Simulation summary

[r2SCAN] CoAgTe4 [P2/m], at 1.5 GPa: longest Co bond length in the first coordination shell = 2.583 Å, volumetric strain = -4.043 %
[r2SCAN] SrH2GeO2BrCl [Cm]: electron effective mass = 0.81 m_e
[MS-PBEl] CaInAsO [P63mc]: formation energy from the elements = -1.42 eV atom⁻¹
[HSE06] Ba2 Ca1 O6 Se1 [Fm3̄m, #225]: formation energy from the elements = -2.24 eV atom⁻¹
[LDA] Mg2SrS3 [P-3m1]: static dielectric constant κ = 14.3
[PBE0] magnesium orthovanadate [Cmce, #64], +3.6% [001] uniaxial strain, lateral dimensions fixed: calculated direct gap Eg,dir = 5.702 eV [experimental value: unstrained Mg3V2O8 (Cmce): optical gap 3.85 eV (fundamental absorption boundary, optical absorption)]
[PBEsol] Co-Ni-Cu compound CoNiCu [I4mm, #107]: DOS near EF (about ±0.2 eV) = 0.871 states/eV per atom, average Fermi velocity = 3.247 10⁵ m/s, spin polarization around the Fermi energy = -63.73 %, G_Hill = 95.14 GPa, Hill-averaged Young's modulus = 247.6 GPa, second-order elastic constant C11 = 371.4 GPa
[PET-OMat-S (machine-learned potential)] Ce4Mn4Si3Ge [I4mm]: G_Hill = 22.38 GPa, Hill-averaged Young's modulus = 61.24 GPa, maximum phonon frequency at Γ (simulation cell) = 350.0 cm⁻¹, excess enthalpy over a mechanical mixture of P4/nmm CeMnSi and P4/nmm CeMnGe = 2.07 meV atom⁻¹, Poisson's ratio (Hill) = 0.368
[HSE06] Zr3VP4 [P3m1]: calculated band gap = 0.00 eV
[PET-OMat-S (machine-learned potential)] Ti-V-W compound Ti₂VW [Fm3̄m, #225]: longitudinal wave speed cL in a polycrystal = 4.421 km s⁻¹, S-wave velocity of the polycrystalline material = 1.635 km s⁻¹, elastic-constant Debye temperature TD = 220.1 K
[M08-HX] MgLiVO₄ (magnesium lithium vanadium oxide) [Cmcm, #63], pressurized to 10 GPa: calculated band gap = 8.63 eV [experimental value: MgLiVO4 (Cmcm) at ambient pressure: band gap 3.43 eV (powder, UV-Vis diffuse reflectance)]
[HSE06] Cs3NaS [Pm-3m], on the lattice of Cs3NaSe: calculated band gap = 0.63 eV
[PBEsol] Ba-In compound BaIn₂ [Imma, #74], (001) in-plane biaxial strain of -0.75%: cell volume per atom = 30.9 Å³ per atom
[r2SCAN+D3(BJ)] H1 I1 O1 Zr1 [R3̄m, #166], pressurized to 8 GPa: a-axis lattice constant = 3.557 Å, lattice parameter c = 31.34 Å, ρ = 6.823 g cm⁻³, nearest-neighbor distance averaged over all atoms = 2.280 Å, min. H–1NN distance = 2.072 Å, longest H bond length in the first coordination shell = 2.303 Å
[r2SCAN+D3(BJ)] tetradymite-type Bi2Te2Se [R-3m], +1.5% uniaxial strain along [1-100]: strain averaged over the two transverse directions = -0.492 %
[HSE06] In5N2PAs2 [R3m]: DOS near EF (about ±0.2 eV) = 0.066 states/eV per atom
[HSE06] ZrCo₃B (zirconium cobalt boride) [Pm3̄m, #221] (remark: doubtful: the average over energy may be far from the value at the Fermi level itself, and can even change the other way): DOS near EF (about ±0.2 eV) = 0.081 states/eV per atom
[HSEsol] Ba-Y-Ca compound BaY₄Ca [P4/mmm, #123]: lowest zone-center optical phonon frequency (negative if imaginary) = -27.52 cm⁻¹
[PET-OMat-S (machine-learned potential)] Al5 As1 Sb4 [R3m, #160], +2% uniaxial deformation along [11̄00]: lowest zone-center optical phonon frequency (negative if imaginary) = 37.73 cm⁻¹
[LDA] Ba₂Al₂Se₅ (barium aluminum selenide) [P3̄m1, #164]: cell volume per atom = 29.1 Å³ per atom
[r2SCAN] MgZn₃Sn₄As₈ (magnesium zinc tin arsenide) [P1, #1]: cell volume per atom = 25.9 Å³ per atom
[HSE06] Mg2TiCd [P4/mmm] (remark: not the ground state): formation energy from the elements = -0.01 eV atom⁻¹
[MACE-MPA-0 (machine-learned potential)] C1 Hf1 N1 Ti1 [I4̄m2, #119]: incompressibility = 272 GPa
[r2SCAN] silver aluminate [P6₃/mmc, #194], under +3.38% shear between [112̄0] and [0001]: calculated band gap = 1.90 eV [experimental value: unstrained AgAlO2 (Pna21): band gap 2.83 eV]
[mBJ] Ga₄AlN₅ (gallium aluminum nitride) [I4̄, #82]: directionally averaged hole effective mass (harmonic mean) = 0.562 m_e
[HSE06] CaNbB₄ (calcium niobium boride) [P6/mmm, #191]: calculated band gap = 0.00 eV
[r2SCAN+D3(BJ)] Bi1 Sb3 Te6 [Cm, #8]: maximum phonon frequency at Γ (simulation cell) = 170.9 cm⁻¹, excess enthalpy over a mechanical mixture of R3m Bi₂Te₃ and R3m Sb₂Te₃ = 1.284 meV atom⁻¹
[r2SCAN] rock-salt mercury selenide [Fm3̄m, #225]: DOS near EF (about ±0.4 eV) = 0.467 states/eV per atom, maximum phonon frequency at Γ (simulation cell) = 157.6 cm⁻¹
[r2SCAN] LaScS₂ (lanthanum scandium sulfide) [R3̄m, #166]: formation energy from the elements = -2.27 eV atom⁻¹
[r2SCAN] zirconium dialuminide [P6/mmm, #191]: DOS near EF (about ±0.2 eV) = 0.358 states/eV per atom, average Fermi velocity = 6.792 10⁵ m/s
[PBEsol] Au₂ZnSnTe₄ (gold zinc tin telluride) [I4̄2m, #121]: cell volume per atom = 30.9 Å³ per atom
[r2SCAN] tungsten trioxide [P4̄2₁m, #113], (001) in-plane biaxial strain of +1.5% (remark: without LO-TO splitting): highest optical phonon frequency at Γ = 1048 cm⁻¹